* Pb3SSeTe [I4mm]: LDA (remark: doubtful: the gap is so narrow that the bands may be inverted) conduction-band effective mass 0.71 m_0
* rock-salt aluminium nitride: GGA-PBE bulk modulus K 253 GPa [observed: bulk modulus 221 GPa (rock-salt, high-pressure phase, zero-pressure value, energy-dispersive XRD)]
* Na4SiGeO6 [Cm, monoclinic], under an applied pressure of 6 GPa: PET-OMat-S (machine-learned potential) V/N 12.7 Å3/atom
* BaSrZr2O6 [P4/mmm, tetragonal], +2% isotropic strain within the (001) plane: r²SCAN V/N 15.0 Å3/atom
* Na2HgO2 [I4/mmm, tetragonal], [100]–[001] shear strain: +3.6%: LDA (remark: doubtful; without LO-TO splitting) highest-frequency Γ mode without LO–TO splitting 647 cm^-1
* BaLiTeF [P4/nmm]: GGA-PBEsol elastic modulus C13 29.65 GPa, elastic modulus C33 44.10 GPa, elastic modulus C44 29.94 GPa, ν_VRH 0.256, longitudinal sound speed in the polycrystalline material 3.684 km s⁻¹, vt (polycrystal) 2.110 km s⁻¹
* Zn4Se3Te [P3m1, trigonal]: PBEsol+D3(BJ) V/N 22.9 Å3/atom
* SnZnO2 [C2/m, monoclinic]: r²SCAN theoretical density 6.718 g/cm³, ⟨dNN⟩ 2.089 Å, unit-cell edge length a 11.71 Å, unit cell dimension b 3.067 Å, lattice constant c 6.352 Å, conventional unit-cell parameter β 110.6 degrees
* NbMoS2Se2 [P-6m2, hexagonal], ε_biax = +3% in the (0001) plane, all other strains zero: LDA DOS within ~0.2 eV of EF 0.528 states/eV per atom
* Sn2OF2 [C2/m]: r2SCAN+rVV10 V/N 17.9 Å3/atom [observed: volume 18.87 Å³/atom (diffraction)]
* Rb2InGaSe4 [I-42m, tetragonal]: GGA-PBEsol ΔHf -0.90 eV atom⁻¹
* Sr2Hg4TlIn [R-3m, rhombohedral]: GGA-PBE (remark: doubtful: it includes the strain energy of another functional's geometry) ΔHf -0.38 eV atom⁻¹
* nickel: LDA bulk modulus K 254 GPa [observed: bulk modulus 177 GPa (298 K)]
* Cd2AsBr [P3m1]: SevenNet-0 (machine-learned potential) (remark: without LO-TO splitting) highest-frequency Γ mode without LO–TO splitting 196 cm^-1
* MnFeCo3Pd3 [Pmmm, orthorhombic]: PET-OMat-S (machine-learned potential) lowest optical phonon frequency at Γ (imaginary shown as negative) 110.9 cm^-1
* CoFe [R-3m]: GGA-PBE DOS within ~0.2 eV of EF 1.340 states/eV per atom, average vF 2.698 10⁵ m/s, spin polarization near EF -15.13 %, maximum atom-resolved spin moment 2.254 μ_B [observed: CoFe (Pm-3m): ordered moment 2.9 μB (for Fe, ordered alloy, neutron diffraction and magnetometer)]
* Ag3IBr2 [P-3m1, trigonal]: GFN1-xTB (tight binding) conduction-band effective mass 0.49 m_0
* Mg2Zn3O5 [I-4m2], +1.5% uniaxial strain along [001], other dimensions held: GGA-PBEsol strain energy per atom 1.150 meV per atom, uniaxial stress (tension positive) 2.321 GPa
* NbW3S2Se6 [Cm, monoclinic], +1.6% isotropic strain within the (001) plane: GGA-PBE (remark: doubtful: the average over energy may be far from the value at the Fermi level itself, and can even change the other way) DOS within ~0.4 eV of EF 0.270 states/eV per atom
* Cs2Mg5Sn3 [I4/mmm, tetragonal]: GGA-PBEsol V/N 30.7 Å3/atom
* Nb3AsP2 [Cm, monoclinic], +1% isotropic strain within the (010) plane: r²SCAN V/N 16.7 Å3/atom
* CaCoBO4 [Ccc2, orthorhombic]: r²SCAN net spin moment 0.00 μ_B/atom
* β-tantalum metal [P42/mnm, tetragonal], -1% isotropic strain within the (001) plane: SevenNet-0 (machine-learned potential) V/N 18.6 Å3/atom [observed: unstrained Ta (P-421m): volume 18.41 Å³/atom (diffraction)]
* Ti3SeS2 [Cm]: LDA (remark: doubtful) DOS within ~0.2 eV of EF 0.203 states/eV per atom